Simulation summary

According to PBE+D3(BJ), AlBN2 (P-6m2) (at 0.5 GPa) (remark: doubtful) has a lattice constant c of 6.720 Å. At the PET-OMAD-S (machine-learned potential) level, cubic LaAlO3 (Pm-3m) (+3% uniaxial strain parallel to [111]) shows a volume of 11.1 Å³/atom. In the lab, unstrained LaAlO3 (Pm-3m) shows a volume of 11.08 Å³/atom (diffraction). At the r²SCAN level, a sheet of MgBr2 shows an electron effective mass of 0.40 m_e. According to SevenNet-l3i5+D3(BJ) (machine-learned potential), Ga2SeS (R3m) has a formation energy of -0.64 eV/atom. According to HSE06@PBE, Ca2HgB2O6 (R-3m) has a computed smallest direct gap of 2.974 eV. At the r²SCAN level, a sheet of Sn2GeS6 shows an ionization potential of 6.98 eV. According to AM05, SrGa2 (P6/mmm) has a density of states within about 0.2 eV of the Fermi level of 0.443 states/eV per atom and a mean Fermi velocity of 5.394 10⁵ m/s. At the GGA-PBE level, Ni4TiSi3 (R3) shows a density of 6.288 g/cm³, a mean distance to the nearest neighbour of 2.388 Å, a lattice constant a of 6.189 Å, a lattice constant c of 8.762 Å and a mean distance from the Ti site to its 7 nearest neighbours of 2.572 Å. At the MACE-MPA-0 (machine-learned potential) level, AlB2-type CrB2 shows a volume of 7.5 Å³/atom. Experimentally, CrB2 (P6/mmm) has a volume of 7.82 Å³/atom (diffraction). At the r²SCAN level, Zn4SSe2Te (P3m1) shows a volume of 23.3 Å³/atom. At the PET-OMAD-S (machine-learned potential) level, klockmannite CuSe (P63/mmc) (-2.4% biaxial strain in the (0001) plane) shows a volume of 18.7 Å³/atom. In experiments on unstrained CuSe (P63/mmc), the volume is 19.31 Å³/atom (diffraction). According to PET-MAD-S 1.6 (machine-learned potential), TaW2Nb (Pmmm) has a formation energy of -0.05 eV/atom.